According to GGA-PBE, a (110) slab of FeCoB [No. 69] (film thickness 5.3 Å) has a work function of 4.18 eV.

According to GGA-PBEsol, a (010) slab of CuAl3 [No. 12] (film thickness 8.3 Å) has a work function of 4.11 eV.

At the r²SCAN level, a (100) slab of TaAsP [No. 12] (film thickness 4.0 Å) shows a work function of 5.33 eV.

According to GGA-PBE, a (110) slab of CsCl-type CoAl (film thickness 6.0 Å) has a work function of 4.81 eV.

According to LDA, the (110) surface of B2 WMo [Pm-3m] (8.9 Å film) has a work function of 5.18 eV.

At the GGA-PBE level, a (111) slab of Ru3Pt [No. 221] (film thickness 8.8 Å) shows a work function of 5.26 eV.

When MoN (phase not stated) is measured, the work function is 5.33 eV (capacitor top electrode material). According to GGA-PBE, a (11-20) slab of WC-type MoN [No. 187] (film thickness 8.6 Å) has a work function of 4.33 eV.

At the GGA-PBEsol level, a (11-20) slab of SrMg2CO [No. 156] (film thickness 7.5 Å) shows a work function of 2.94 eV.

According to GGA-PBE, the (110) surface of HfZrC2 [P4/mmm] (4.6 Å film) has a work function of 3.11 eV.

According to LDA, As incorporated on the Te sublattice (next to 3 Bi and 3 Sb) in a sheet of GeBiSbTe4 (with 25% arsenic) (remark: doubtful) has a work function of 5.37 eV.

At the GGA-PBEsol level, a (100) slab of ordered RuGe0.5Si0.5 [No. 4] (film thickness 14.3 Å) shows a work function of 4.66 eV.

At the LDA level, a freestanding sheet of orthorhombic AgF2 (1-layer slab) shows a work function of 7.57 eV.

At the GGA-PBEsol level, a (100) slab of PtNiSi2 [No. 31] (film thickness 3.5 Å) shows a work function of 4.68 eV.

At the GGA-PBE level, a slab cut parallel to the (110) plane of LiPd2Sn (about 9 Å thick, with hafnium in place of the outermost tin) shows a work function of 4.07 eV.

Measurements on HfN (Fm-3m) find a work function of 3.7 eV. According to GGA-PBEsol, a (10-10) slab of HfN [No. 194] (film thickness 10.8 Å) has a work function of 3.83 eV.

At the GGA-PBE level, the (001) surface of FeB-type TiSi [Pnma] (5.0 Å film) shows a work function of 4.30 eV.

According to r²SCAN, the (11-20) surface of NaCuAs [P63/mmc] (8.1 Å film) has a work function of 4.60 eV.

At the PBE+D3 level, a (110) slab of AuGa2 [No. 225] (film thickness 8.8 Å) shows a work function of 4.47 eV.

According to LDA, a (100) slab of PdNiGe2 [No. 31] (film thickness 5.3 Å) has a work function of 4.68 eV.

At the GGA-PBE level, a (10-10) slab of NiAs-type NiBi (film thickness 3.6 Å) shows a work function of 4.48 eV.

At the GGA-PBE level, a (110) film of WSi2 (about 11 Å thick, with Ta for the outermost W) shows a work function of 3.78 eV.

According to GGA-PBE, a slab cut parallel to the (010) plane of Ta2O5 (about 13 Å thick, with selenium in place of the outermost oxygen) has a work function of 4.33 eV.

According to RPBE, a (110) slab of Hf3AlN [No. 63] (film thickness 12.6 Å) has a work function of 2.78 eV.

According to PBE+D3(BJ), a sheet of TaWSe4 [C2/m] (1 layer) has a work function of 5.27 eV.

According to GGA-PBEsol, a (110) slab of L10 PdNi (film thickness 3.8 Å) has a work function of 5.16 eV.

According to PBE+rVV10L, a (010) slab of Pb5SnSe6 [No. 12] (film thickness 19.3 Å) has a work function of 4.12 eV.

According to r²SCAN, a (100) slab of SrSnP [No. 129] (film thickness 8.6 Å) has a work function of 3.39 eV.

At the GGA-PBEsol level, a (001) slab of TiNbCu2 [No. 10] (film thickness 8.8 Å) shows a work function of 4.53 eV.

According to LDA, a slab cut parallel to the (010) plane of CoCuSi2 (ca. 12 Å thick, in the ordered crystal's own setting, outermost Cu sites occupied by Li) has a work function of 2.74 eV.

At the GGA-PBEsol level, a (001) slab of FeCo2 [No. 139] (film thickness 5.3 Å) shows a work function of 4.76 eV.

According to GGA-PBEsol, a (11-20) slab of CSi3 [No. 156] (film thickness 5.1 Å) has a work function of 5.19 eV.

When PdSe2 (puckered pentagonal layered, Pbca) is measured, the work function is 4.88 eV (film, 20 layers, Kelvin probe force microscopy). According to r²SCAN, a (111) slab of PdSe2 [No. 205] (film thickness 7.2 Å) has a work function of 5.65 eV.